First-principles data

Compound; Symmetry; Case; Method; Result; experiment
La2InFeO6; #148; fixed La2GaFeO6 cell; LDA; net magnetization 0.50 μB/atom; -
LaNiON; #47; -; PET-OMat-S (machine-learned potential); average volume per atom 13.5 Å³ per atom; -
CdGeP2; #115; -; vdW-DF-cx; average volume per atom 22.4 Å³ per atom; CdGeP2 (I-42d): volume 22.15 Å³/atom (diffraction)
Zn7Se4S2Te; #8; shear strain of +1.8% between the [001] and [010] directions; HSE12s; calculated bandgap energy 1.98 eV; -